Rb2CuRhCl6 (space group P-3m1) by r2SCAN+rVV10 => E_f -1.45 eV atom⁻¹
In2MgNa (space group No. 123) by r2SCAN => magnetic moment 0.00 μB/atom
CdY3O (space group No. 221) by PBEsol => ρ_calc 6.22 g/cm³, density of states at the Fermi energy 0.42 per eV per atom
La2MgTiO6 (space group P21/m) by r2SCAN (remark: without LO-TO splitting) => ω_max(Γ) 722 cm-1 [experiment: La2MgTiO6 (P21/c): highest zone-centre phonon 722.2 cm⁻¹ (powder, Raman)]
BaSnSb2Te5 (space group P3m1) by HSE06+D3 => volume 32.5 Å^3/atom
BeLi2Si (space group No. 194) by r2SCAN => volume 13.9 Å^3/atom
HgRuCsAs (space group No. 59) by r2SCAN => magnetic moment 0.00 μB/atom
Hf3Er4O12 (space group No. 2) by r2SCAN (remark: 4f moments left out) => magnetic moment 0.00 μB/atom